Calculated properties

PBE+D3(BJ) gives a substitutional Sb impurity at the Se site (Sb(Se)) (next to 3 Mo) in trigonal MoS2Se2V (P3m1) (site fraction 1/8) an energy of substitution of 1.75 eV. revPBE+D3(BJ) gives the neutral Li vacancy (VLi) in orthorhombic BiBr2Cl2Li (Cmmm) (24-atom supercell) (remark: doubtful) a M_tot per cell of 0.999 μB. MACE-MPA-0 (machine-learned potential) gives monoclinic C3Hf5N3Zr (Cm) a V/N of 12.2 Å³ per atom. PBE+SOC gives ε-HfH2 (I4/mmm) a V/N of 8.7 Å³ per atom. Measurements on it find a volume of 8.77 Å³/atom (diffraction). GGA-PBEsol predicts that orthorhombic NiPt5Si3 (Amm2) (remark: without LO-TO splitting) has a highest Γ-point phonon frequency of 424 cm^-1. rev-vdW-DF2 gives the (0001) surface of corundum-type In2O3 (R-3c) (12.3 Å film) a conduction band minimum below the vacuum level of 5.35 eV. Experimentally, In2O3 (Ia-3) has an electron affinity of 4.5 eV. PBE0@PBE predicts that monoclinic Ge5N8Si (Pm) has a computed widest gap in the density of states around E_F of 4.540 eV and a computed gap between the highest occupied and lowest unoccupied levels of 4.540 eV. HSE06@PBE predicts that zinc-blende gallium nitride(110) surface (F-43m) (9.7 Å thick layer) has a computed band gap of 2.62 eV. Experiment gives bulk GaN (cubic, F-43m) a band gap of 3.3 eV. PBE+D3(BJ) gives a sheet of Ga2SeS (P3m1) (1 layer) (remark: doubtful) an ionization energy of 6.21 eV. revPBE predicts that cubic Ca3F8Zn (Pm-3m) has a maximum phonon frequency at Γ (simulation cell) of 396.5 cm^-1. GGA-PBE predicts that the (110) surface of tetragonal SiO2 (silica) (I-4) (12.5 Å thick layer) has a nearest-neighbor distance averaged over all atoms of 1.616 Å, a separation of the film's two opposite outermost atomic planes of 11.91 Å and a shortest interatomic distance d_min of 1.533 Å. rigid-ion Morse (force field) gives trigonal MgO3Zn2(11-20) surface (P3m1) (4.8 Å thick layer) a surface formation energy of 1.29 J m-2.